With r²SCAN, we obtain for Zr8FeGa2 (C2/m) a μ_0M_s of 0.004 T and a spin polarisation at the Fermi level of 1 %. Calculations on Cr2MnFe (Pmmm) with r²SCAN yield a μ_0M_s of 0.71 T and a spin polarisation at the Fermi level of 87 %. Calculations on TiMn2C (P4/nmm) with r²SCAN yield a μ_0M_s of 0.028 T and a spin polarisation at the Fermi level of -3 %. With r²SCAN+U+rVV10, we obtain for CsPb2MnBr8 (P-1) a μ_0M_s of 0.12 T and a spin polarisation at the Fermi level of 100 %. Calculations on Sc2ZrOs3Si3 (Amm2) with r²SCAN yield a μ_0M_s of 0.003 T and a spin polarisation at the Fermi level of 12 %. Calculations on KLi6WO6 (R-3m) with r²SCAN+U yield a μ_0M_s of 0.084 T. With r²SCAN, we obtain for Y3ZnAl3 (C2/m) a μ_0M_s of 0.051 T and a spin polarisation at the Fermi level of 25 %. With r²SCAN, we obtain for TiMn4Al3 (P4/mmm) a μ_0M_s of 1.14 T and a spin polarisation at the Fermi level of -20 %. Calculations on Fe13Pt3 (Amm2) with r²SCAN yield a μ_0M_s of 2.21 T and a spin polarisation at the Fermi level of -50 %. With r²SCAN, we obtain for HfFe5P3 (P2_1/m) a μ_0M_s of 0.53 T and a spin polarisation at the Fermi level of -20 %. With r²SCAN, we obtain for MgCoIn2 (Cmcm) a μ_0M_s of 0.15 T and a spin polarisation at the Fermi level of 5 %. With r²SCAN, we obtain for WNi14Ga (P4/mmm) a μ_0M_s of 0.40 T and a spin polarisation at the Fermi level of -71 %. Calculations on CaY12Ni6 (Im-3) with r²SCAN yield a μ_0M_s of 0.026 T and a spin polarisation at the Fermi level of 18 %. Calculations on SrNiF4 (I4/mcm) with r²SCAN+U yield a μ_0M_s of 0.28 T. With r²SCAN+rVV10, we obtain for Eu4OCl6 (P6_3mc) a μ_0M_s of 1.22 T. With r²SCAN+rVV10, we obtain for Na2LiNpCl8 (P2/m) a μ_0M_s of 0.075 T. Calculations on CeGdZn2As2O2 (P4mm) with r²SCAN yield a μ_0M_s of 0.48 T. With r²SCAN, we obtain for BaRh4B (P6/mmm) a μ_0M_s of 0.11 T and a spin polarisation at the Fermi level of -1 %. Calculations on NaGdAs2O7 (C2) with r²SCAN yield a μ_0M_s of 0.50 T. Calculations on Ba2CeInSe5 (Cmc21) with r²SCAN+rVV10 yield a μ_0M_s of 0.042 T. With r²SCAN, we obtain for Yb5Ge3 (P63/mcm) a μ_0M_s of 0.078 T and a spin polarisation at the Fermi level of -73 %. With r²SCAN, we obtain for HfFeGa (Amm2) a μ_0M_s of 0.16 T and a spin polarisation at the Fermi level of 17 %. With r²SCAN, we obtain for Na4CuO3 (Cc) a μ_0M_s of 0.10 T. With r²SCAN, we obtain for VMnCoAl (P4mm) a μ_0M_s of 0.047 T and a spin polarisation at the Fermi level of 71 %. Calculations on Cs2LiNp3S8 (P1) with r²SCAN+rVV10 yield a μ_0M_s of 0.21 T. With r²SCAN, we obtain for La6MgGa2 (Immm) a μ_0M_s of 0.024 T and a spin polarisation at the Fermi level of 5 %. With r²SCAN, we obtain for HfNiRh4Zn2 (P4/mmm) a μ_0M_s of 0.23 T and a spin polarisation at the Fermi level of 10 %. With r²SCAN+U, we obtain for CoV3Sb2(PO4)6 (P1) a μ_0M_s of 0.20 T. Calculations on NaEuCoH6 (F-43m) with r²SCAN yield a μ_0M_s of 0.91 T and a spin polarisation at the Fermi level of 99 %. Calculations on C8H24F6N2Tc (R-3) with r²SCAN+rVV10 yield a μ_0M_s of 0.10 T. With r²SCAN, we obtain for Sc4AgAl (C2/m) a μ_0M_s of 0.26 T and a spin polarisation at the Fermi level of 28 %. Calculations on MnFeB2 (P2_1/m) with r²SCAN yield a μ_0M_s of 1.48 T and a spin polarisation at the Fermi level of -17 %. Measurements on MnFeB2 (alloy, Pnma) find a saturation moment per atom of 0.6816 μB (magnetometry).